Computed values

compound & symmetry & case & method & remark & result & experiment \\
\hline
Pd₄Ta & I4/m & - & PBEsol & - & modulus of rigidity 79 GPa; elastic modulus (E) 212 GPa & - \\
cinnabar-type HgSe & P3221 & (01-12) surface & r2SCAN+rVV10 & - & surface energy 0.36 J/m² & - \\
CuBaO₂ & Cmcm & - & the spin-polarised Bethe-Salpeter equation (on G0W0's levels from HSE06) & - & lowest d–d excitation energy from the Bethe–Salpeter equation 2.07 eV & - \\
Mg₃Cs₄Cl₁₀ & Cmce & - & r2SCAN & - & mean atomic volume 30.2 Å³/atom & - \\
HfZrGa6 & I4mm & (116) surface & PBEsol & - & surface energy 1.36 J/m² & - \\
DyTaB4 & P6/mmm & - & r2SCAN & - & r2SCAN resistivity of a square wire of width 8 nm at room temperature 22.4 μΩ-cm & - \\
Nb6C5H & C2/m & - & r2SCAN & - & magnetic moment 0.00 μB/atom & - \\
Sn2BNSe2 & P21 & - & HSE06 & - & calculated direct gap Eg^dir 1.81 eV & - \\
Ga₂SiS & I4̄2d & temperature: 300 & Boltzmann equation in the hybrid HSE06 & - & Tr(κph)/3 at room temperature at the HSE06 level 12.2 W m-1 K-1; HSE06 Boltzmann-transport lattice thermal conductivity κl along the poorest-conducting direction at room temperature 11.81 W m-1 K-1; anisotropy factor κ_lat(max)/κ_lat(min) at room temperature from the BTE with the HSE06 hybrid functional 1.10; mean ratio of phonon linewidth to phonon frequency at room temperature from the Boltzmann equation with HSE06 force constants 1.55 %; fractional contribution of the wave-like channel to κph at room temperature (BTE, HSE06 force constants) 1.45 % & - \\
RuScNOF₆ & Imm2 & - & optB86b-vdW & - & mean atomic volume 15.7 Å³/atom & - \\
AlZnBe₄Cu₃Ni₅ & P4mm & - & r2SCAN & - & calculated energy gap 0.00 eV & - \\
ZnSrSbH & R3̄m & - & r2SCAN & - & bulk modulus K 44 GPa & - \\
Cu₃Li₂K₂Ge₂C₆ & P3̄m1 & - & PBEsol & - & bulk modulus K 70 GPa & - \\
LiTaO2 & P63/mmc & - & r2SCAN & - & κ_lat along the a axis at room temperature from the phonon Boltzmann equation in r2SCAN 36.02 W m-1 K-1; κ_lat,b (300 K, BTE, r2SCAN) 36.02 W m-1 K-1; r2SCAN BTE lattice thermal conductivity along c at room temperature 8.01 W m-1 K-1; cutoff MFP giving half of the total lattice thermal conductivity at room temperature by the BTE with the r2SCAN meta-GGA 40.9 nm; isotope-pure κph at room temperature, averaged over directions (BTE, r2SCAN) 26.80 W m-1 K-1; τ_4ph⁻¹/τ_tot⁻¹ for heat-carrying modes (r2SCAN-BTE, T = 300 K) 8.3 % & - \\
Pd2Cu11Zn7 & Pmmm & (501) surface & r2SCAN & - & surface energy 1.32 J/m² & - \\
AlZn₂Cu₆ & P3̄m1 & - & r2SCAN & - & volumetric mass density 8.19 g/cm³; formation energy ΔEcp relative to the most competing phases 14 meV per atom; cohesion energy 3.45 eV atom⁻¹; electronic density of states at the Fermi level N(EF) 0.26 per eV per atom & - \\
SmPd4Au5 & P4/m & - & r2SCAN & - & E_f -0.41 eV atom⁻¹ & - \\
(0001)-oriented Nb₃ScO₆ surface & P6₃22 & - & r2SCAN & may be polar & surface energy 2.19 J/m² & - \\
SnRu₄Hf₂Ge & R3̄m & - & HSE06 & - & calculated energy gap 0.40 eV & - \\
Al₃Ga₄Ge₁₄P₇ & Pmm2 & temperature: 300, mass of: Al, mass: 69.7 & Boltzmann equation in the hybrid HSE06, with Al's mass set to 69.7 & - & relative coherence contribution to the lattice thermal conductivity at room temperature (BTE, HSE06, mass of one element modified) 1.47 %; Γ_4ph/Γ_total of heat-carrying modes (300 K, BTE, HSE06, modified mass for one element) 7.7 %; Λ50% of κL accumulation (300 K, BTE, HSE06, one element's mass changed) 410.3 nm; lattice thermal conductivity along the a axis at room temperature from the Boltzmann transport equation using HSE06, with the mass of one element altered 42.64 W m-1 K-1; b-axis lattice thermal conductivity κ_lat at room temperature with mass substitution on one element (HSE06, phonon BTE) 27.82 W m-1 K-1; lattice thermal conductivity along the c axis at room temperature (BTE, HSE06) with the atomic mass of one element altered 34.22 W m-1 K-1 & - \\
WVYNaO₆ & P2₁ & - & r2SCANh & - & calculated energy gap 1.47 eV & - \\
IrPO₄ & Imma & - & HSE06 & - & calculated direct gap Eg^dir 3.36 eV; calculated SOC-corrected band gap 3.35 eV & - \\
α-GeS & - & - & HSE06 & - & calculated direct gap Eg^dir 1.70 eV & smallest direct gap = 1.6 eV (single crystal, room-temperature absorption) \\
Al₅Zr₂Si & C2/m & - & r2SCAN & - & r2SCAN square-wire resistivity ρ (w = 8 nm, T = 300 K, any SOC correction included) 39.9 μΩ-cm; electron transport relaxation time τtr at room temperature (Drude model, r2SCAN, incl. any SOC correction) 26.0 fs; r2SCAN Ziman electron-phonon resistivity at 77 K, SOC-corrected where applicable 1.22 μΩ-cm; unscreened plasma frequency ωp from the r²SCAN functional 4.03 eV; relative increase in electron-phonon resistivity with temperature at room temperature in r²SCAN (spin-orbit correction included, if any) 0.396 % per K; resistivity anisotropy ρ_max/ρ_min (r2SCAN, with any spin-orbit correction) 1.14 & - \\
Ta₂Al₂La₃Sr₂LiO₁₅ & R3̄c & - & r2SCAN & - & volumetric mass density 6.98 g/cm³; formation energy ΔEcp relative to the most competing phases 34 meV per atom; cohesion energy 6.70 eV atom⁻¹ & - \\
Li2ScAlS4 & C2 & - & DD-r2SCANH & - & calculated energy gap 3.31 eV & - \\
Hf₂InKN₄ & R3̄m & temperature: 300 & Boltzmann equation in PET-MAD, on a structure that the potential relaxed and DFT didn't & - & mean phonon thermal conductivity κph at room temperature from the Peierls-Boltzmann equation with a learned interatomic potential 11.38 W m-1 K-1; MLIP-BTE lattice thermal conductivity κL in the best-conducting direction at room temperature 15.36 W m-1 K-1; phonon thermal conductivity κph in the direction where it is lowest, from the Boltzmann equation with an ML potential at room temperature 3.41 W m-1 K-1; κL anisotropy (max/min) at room temperature from the phonon BTE with an ML potential 4.51; average isotopically pure lattice thermal conductivity at room temperature (BTE, machine-learning potential) 11.57 W m-1 K-1; MLIP-predicted mean relative line width of the phonon modes at room temperature from the Peierls-Boltzmann equation 1.81 % & - \\
NiCo₂MnV₂Sb₃ & Imm2 & - & r2SCAN & - & E_f -0.26 eV atom⁻¹ & - \\
FeZnCa₂Si₄O₁₂ & C2 & - & r2SCAN+U & - & mean atomic volume 11.2 Å³/atom & - \\
InSbS₃ & Pnma & - & r2SCAN+rVV10 & - & mean atomic volume 23.7 Å³/atom & - \\
(101̄4)-oriented GaAlB₂O₆ surface & R3̄ & - & r2SCAN & - & ionization potential (IP) 7.83 eV & - \\
Sc₄O₃ & Pm3̄m & - & r2SCAN & - & modulus of rigidity 62 GPa; elastic modulus (E) 163 GPa & - \\